ordered Ga0.5Al0.5P [P3m1, No. 156], -1% uniaxial strain along [0001] by DFT (PBE) -> cell volume per atom 21 Å³/atom
CsCl-type CsBr [Pm-3m, No. 221] by LAK -> cell volume per atom 40 Å³/atom
B2 CuPd [Pm-3m, No. 221] by PET-OMat-S (machine-learned potential) -> cell volume per atom 14 Å³/atom; vs measured: volume = 13.34 Å³/atom (diffraction)
AgCuGe2 [P-3m1, No. 164] by WC -> cell volume per atom 17 Å³/atom
zinc-blende InP [F-43m] by DFT (r2SCAN) -> cell volume per atom 26 Å³/atom; vs measured: volume = 25.41 Å³/atom (diffraction)
KSnBi [P63mc, No. 186] by PET-OMAD-S (machine-learned potential) -> cell volume per atom 38 Å³/atom
KYS2 [R-3m] by DFT (r2SCAN) -> cell volume per atom 26 Å³/atom; vs measured: volume = 25.54 Å³/atom (293 K, diffraction)
Mg2Ag2BiSb [P-4m2] by PET-OMAD-S (machine-learned potential) -> cell volume per atom 23 Å³/atom
Cu, +2.25% biaxial strain in the (001) plane by MEAM (force field) -> cell volume per atom 12 Å³/atom; vs measured: unstrained Cu (Fm-3m): volume = 11.58 Å³/atom (diffraction)
ordered Sc0.5Al0.5N [P-4m2, No. 115], -2.4% biaxial strain in the (001) plane by DFT (PBE) -> cell volume per atom 12 Å³/atom
rock-salt NbC, at 7.5 GPa by DFT (PBEsol) -> cell volume per atom 11 Å³/atom; vs measured: NbC (Fm-3m) at ambient pressure: volume = 11.16 Å³/atom (diffraction)
Ti2Ag [I4/mmm, No. 139], +1.5% biaxial strain in the (001) plane by DFT (PBE) -> cell volume per atom 18 Å³/atom
W3Ta [P42/mmc] by DFT (r2SCAN) -> cell volume per atom 17 Å³/atom
MgSO4 [I-4, No. 82] by DFT (PBEsol) -> cell volume per atom 17 Å³/atom; vs measured: MgSO4 (Pnma): volume = 11.35 Å³/atom (diffraction)
CaCu5 [P6/mmm] by WC -> cell volume per atom 15 Å³/atom
ZnTe, at 3 GPa by DFT (LDA) -> cell volume per atom 25 Å³/atom; vs measured: ZnTe (F-43m) at ambient pressure: volume = 28.22 Å³/atom (diffraction)
greenockite (CdS), +1% biaxial strain in the (0001) plane by DFT (PBE) -> cell volume per atom 26 Å³/atom; vs measured: unstrained CdS (P63mc): volume = 25.12 Å³/atom (diffraction)
HfOs [Pm-3m] by DFT (PBEsol) -> cell volume per atom 17 Å³/atom; vs measured: volume = 16.99 Å³/atom (diffraction)
ordered ScSe0.5S0.5 [P4/mmm, No. 123] by DFT (LDA) -> cell volume per atom 18 Å³/atom
ordered In0.5Al0.5P [P-4m2, No. 115], -0.8% uniaxial strain along [110] by PET-OMat-S (machine-learned potential) -> cell volume per atom 23 Å³/atom
C15 TaV2 [Fd-3m, No. 227] by DFT (r2SCAN) -> cell volume per atom 15 Å³/atom; vs measured: volume = 15.29 Å³/atom (diffraction)
ordered Hf0.5Ti0.5C [P4/nmm, No. 129] by DFT (r2SCAN) -> cell volume per atom 11 Å³/atom
A15 Nb3Rh by DFT (r2SCAN) -> cell volume per atom 17 Å³/atom; vs measured: volume = 16.73 Å³/atom (diffraction)
HfGeS [P4/nmm, No. 129] by DFT (PBEsol) -> cell volume per atom 17 Å³/atom; vs measured: volume = 17.25 Å³/atom (diffraction)
HfScN2 [P4/nmm, No. 129], 2 + 2 superlattice by SevenNet-l3i5 (machine-learned potential) -> cell volume per atom 12 Å³/atom
ordered Ta0.5Nb0.5P [Pc, No. 7] by DFT (PBE) -> cell volume per atom 16 Å³/atom
L12 ScGa3 [Pm-3m], -1.5% biaxial strain in the (111) plane by DFT (PBE) -> cell volume per atom 17 Å³/atom; vs measured: unstrained ScGa3 (Pm-3m): volume = 17.17 Å³/atom (diffraction)
epsilon-HfH2 [I4/mmm] by PET-OMAD-S (machine-learned potential) -> cell volume per atom 8 Å³/atom; vs measured: volume = 8.77 Å³/atom (diffraction)
NaAlGe [P4/nmm, No. 129] by DFT (PBEsol) -> cell volume per atom 21 Å³/atom; vs measured: volume = 21.46 Å³/atom (diffraction)
zinc-blende BeTe by GFN1-xTB (tight binding) -> cell volume per atom 21 Å³/atom
Mg3ZnO4 [I4/mmm], +2.4% biaxial strain in the (001) plane by PET-OMAD-S+D3(BJ) (machine-learned potential) -> cell volume per atom 10 Å³/atom
HfSiC2 [P3m1, No. 156] by DFT (r2SCAN) -> cell volume per atom 13 Å³/atom